Computed values

## Ta₂V₂C₃ (No. 12)
r2SCAN+SOC results
remark: doubtful: it includes the strain energy of another functional's geometry
heat of formation: -0.73 eV per atom

## AgCuIn₂Se₄ (No. 121)
r2SCAN meta-GGA results
heat of formation: -0.54 eV per atom

## BaPdAg2 (R-3m)
PET-OMat-S (machine-learned potential) results
heat of formation: -0.26 eV per atom

## Ca3La2 (R-3m)
r2SCAN meta-GGA results
heat of formation: 0.02 eV per atom

## Cs2CuAuCl2Br4 (I4/mmm)
PET-MAD-S 1.6+D3(BJ) (machine-learned potential) results
heat of formation: -1.31 eV per atom

## Cr₂ZrS₄ (No. 12)
r2SCAN meta-GGA results
remark: doubtful: it includes the strain energy of another functional's geometry
heat of formation: -1.23 eV per atom

## RhTeS₂ (No. 166)
MACE-MPA-0 (machine-learned potential) results
heat of formation: -0.24 eV per atom

## Cu₂SnCl₆ (No. 148), 2D sheet, 1-layer-thick film
DFT-LDA results
remark: doubtful: it includes the strain energy of another functional's geometry
heat of formation: -0.84 eV per atom

## Nb4Ni3PtSi8 (I-42m)
DFT (PBEsol) results
heat of formation: -0.64 eV per atom

## Hf3Ru2Ir (P4/mmm)
rev-vdW-DF2 results
remark: doubtful: it includes the strain energy of another functional's geometry
heat of formation: -0.86 eV per atom

## Ni₃Fe (No. 194)
SCAN+rVV10 results
remark: doubtful: it includes the strain energy of another functional's geometry
heat of formation: -0.13 eV per atom

## Ca₂V₂O₇ (No. 12)
MS1 results
remark: doubtful: it includes the strain energy of another functional's geometry
heat of formation: -2.88 eV per atom
observed: Ca2V2O7 (P-1): formation enthalpy -3083 kJ/mol (298 K, Kubaschewski's thermochemical tables)